Simulation summary

DFT-LDA run on MoReSe3S, sheet, +2.4% uniaxial strain along a shortest lattice vector, other dimensions held finished: calculated band gap = 0.00 eV
MACE-MPA-0 (machine-learned potential) run on Ni3Cu3Sn2 (R-3m) finished: volume = 13.7 Å³/atom
HSE06 hybrid DFT run on cubic CdNi3O4 (Pm-3m, No. 221) finished: largest spin moment on one atom = 1.756 μB
MACE-MPA-0+D3(BJ) (machine-learned potential) run on rhombohedral Be3Cd2Zn2Se7 (R3m, No. 160) (remark: without LO-TO splitting) finished: highest zone-center phonon = 548 cm-1
DFT (PBEsol) run on Pb2HfNbO6 (P4/mmm), at 9 GPa finished: density of states at the Fermi level = 0.369 states/eV per atom
PET-OMAD-S (machine-learned potential) run on TiWRu2 (P4/mmm), -3% biaxial strain in the (001) plane finished: volume = 13.9 Å³/atom
DFT (PBEsol) run on orthorhombic ordered Ta0.5Nb0.5P (Pmm2, No. 25), -1% uniaxial deformation along [100] finished: lattice constant a = 3.252 Å, lattice constant b = 3.328 Å, lattice constant c = 5.705 Å, density = 9.030 g/cm³, mean distance to the nearest neighbour = 2.517 Å, shortest distance from P to its first shell of neighbours = 2.515 Å
r2SCAN meta-GGA run on rocksalt zirconium carbide finished: volume = 13.1 Å³/atom [observed: volume = 12.98 Å³/atom (298 K, diffraction)]
HSE03 run on monoclinic ScCu3In2O6 (C2/m, No. 12) finished: calculated band gap = 2.18 eV
r2SCAN meta-GGA run on cubic KTaO3 (KTO) (Pm-3m, No. 221), -1.5% uniaxial deformation along [111] finished: lowest optical phonon at the zone centre (negative if imaginary) = 30.95 cm⁻¹, mean electronic relative permittivity = 4.903, long-wavelength refractive index (mean over directions) = 2.214, birefringence (extraordinary less ordinary index) = -0.016 [observed: unstrained KTaO3 (Pm-3m): electronic permittivity = 4.3 (single crystal, infrared reflectivity); unstrained KTaO3 (cubic perovskite, Pm-3m): refractive index = 2.24 (single crystal, paraelectric phase)]
PET-OMAD-S (machine-learned potential) run on B2 CuSc (Pm-3m, No. 221) finished: shear modulus (Hill average) = 40.73 GPa, Young's modulus (Hill average) = 106.2 GPa, elastic constant C11 = 126.0 GPa, elastic constant C12 = 72.51 GPa, elastic constant C44 = 53.98 GPa, Poisson's ratio (Hill average) = 0.304
r2SCAN meta-GGA run on MnCr2O4 (F-43m), -2% biaxial strain in the (001) plane finished: calculated band gap = 1.64 eV [observed: unstrained MnCr2O4 (Fd-3m): band gap = 2.5 eV (single crystal, 10 K, optical conductivity onset from reflectivity)]
r2SCAN meta-GGA run on tetragonal ordered W0.5Mo0.5O3 (P4cc, No. 103) (remark: doubtful) finished: hole mass (harmonic mean over directions) = 1.548 m_e
PET-OMAD-S (machine-learned potential) run on tetragonal In3N2As (I-4m2, No. 119) finished: shear modulus (Hill average) = 29.28 GPa, Young's modulus (Hill average) = 79.69 GPa, elastic constant C11 = 131.0 GPa, elastic constant C12 = 71.34 GPa, elastic constant C13 = 83.90 GPa, elastic constant C33 = 117.9 GPa
PET-OMat-S (machine-learned potential) run on tetragonal AlInGa6As8 (I-42m, No. 121), +1% uniaxial deformation along [100] finished: volume = 24.6 Å³/atom
PBE+D3(BJ) run on monoclinic SbAsF6 (Pm, No. 6), strained +5.4% in shear between [100] and [010] (remark: doubtful) finished: longest distance from F to its first shell of neighbours = 2.007 Å
r2SCAN meta-GGA run on cubic SnZrO3 (Pm-3m, No. 221) finished: calculated band gap = 2.10 eV
AM05 run on cubic ordered Sn0.5Si0.5O2 (F-43m, No. 216) finished: lowest optical phonon at the zone centre (negative if imaginary) = -150.4 cm⁻¹
DFT (PBEsol) run on tetragonal SnZrTi2O8 (P-4m2, No. 115) (remark: doubtful) finished: hole mass (harmonic mean over directions) = 2.089 m_e
DFT (PBE) run on Cd2Hg4S3Te3 (P3m1) (remark: doubtful: it includes the strain energy of another functional's geometry) finished: formation energy = -0.32 eV/atom
GW (G0W0 from PBE) run on Sb2SSeTe (R3m), +1.5% biaxial strain in the (0001) plane finished: calculated band gap = 0.48 eV
GW (G0W0 from LDA) run on Na2AgI3 (P-3m1) finished: calculated smallest direct gap = 3.858 eV
DFT (PBE) run on tetragonal B3Al2Sb5 (I-4m2, No. 119), +0.5% (001) biaxial strain (remark: doubtful: the gap is so narrow that the bands may be crossed or inverted) finished: calculated smallest direct gap = 0.079 eV
PET-OMat-S (machine-learned potential) run on tetragonal CuSe3 (P4/mmm, No. 123) (remark: doubtful: it includes the strain energy of another functional's geometry) finished: formation energy = 0.11 eV/atom